Computed values

InGaZnO4 (R3m), +2% biaxial strain in the (0001) plane, other dimensions held by r2SCAN => average nearest-neighbor distance 2.010 Å, shortest center-to-vertex distance in the O coordination polyhedron 1.955 Å, maximum first-shell O–neighbour separation r_max 2.227 Å
NV (P6̄2m) by PBEsol+DMFT => theoretical band gap E_g 0.00 eV; vs experiment: NV (NaCl type, Fm-3m): band gap = 0 eV (a metal, no gap)
CGaGd₃ (Pm3̄m) by PBEsol+SOC => near-Fermi-level density of states (DOS, window half-width ≈ 0.2 eV) 0.508 states/eV per atom, maximum local spin moment 6.781 μB, largest orbital moment magnitude on any atom 0.028 μB
I₅K₃Li₂ (Imm2) by r2SCAN => frequency of the lowest Γ-point optical mode (negative values denote imaginary frequencies) 32.23 cm-1, one-third of the trace of the high-frequency dielectric tensor 2.838, directionally averaged long-wavelength refractive index 1.685
SiGe3S4Se4 (Imm2) by rVV10 => theoretical band gap E_g 0.75 eV
BeSe₂Zn (I4̄2d) by PBEsol => volume per atom 19.4 Å³/atom
Sn3SiGe4 (Amm2) by PBEsol => volume per atom 26.8 Å³/atom
HgMg₃S₂Te₂ (P3m1) by r2SCAN+SOC => theoretical direct gap E_g,dir 0.765 eV
As₆B₇N (R3) by HISS => theoretical band gap E_g 2.63 eV
Ag2AuTlTiSe4 (P-42m) by mBEEF => directionally averaged hole effective mass (harmonic mean) 0.565 mₑ
zinc-blende OZn, +3.38% shear strain between [001] and [110] by r2SCAN => strain-induced change in total energy 2.912 meV per atom, stress in shear 2.232 GPa
Co₃Ni₂Pt₃ (Fmmm) by r2SCAN => total magnetic moment per atom 1.13 μB/atom
CuIn₂ (P4/mmm) by r2SCAN => E_form 0.04 eV atom⁻¹
rhombohedral BN, at 1.5 GPa by rev-vdW-DF2 => volume per atom 8.6 Å³/atom; vs experiment: BN (F-43m) at ambient pressure: volume = 5.91 Å³/atom (diffraction)
Ca₂Cl₂SiSr (Immm) by PBEsol (remark: doubtful: it relaxed to a cell whose proportions differ from the given one's by over 8%) => volume per atom 26.8 Å³/atom
MnTa₂Ti₃ (R3̄m) by PBEsol => elastic stiffness constant C33 297.1 GPa, elastic stiffness constant C44 63.37 GPa, Poisson's ratio (Voigt–Reuss–Hill average) 0.322, polycrystalline P-wave velocity 5.161 km/s, speed of sound (shear waves, polycrystal) 2.646 km/s, Debye temperature from elastic constants 353.5 K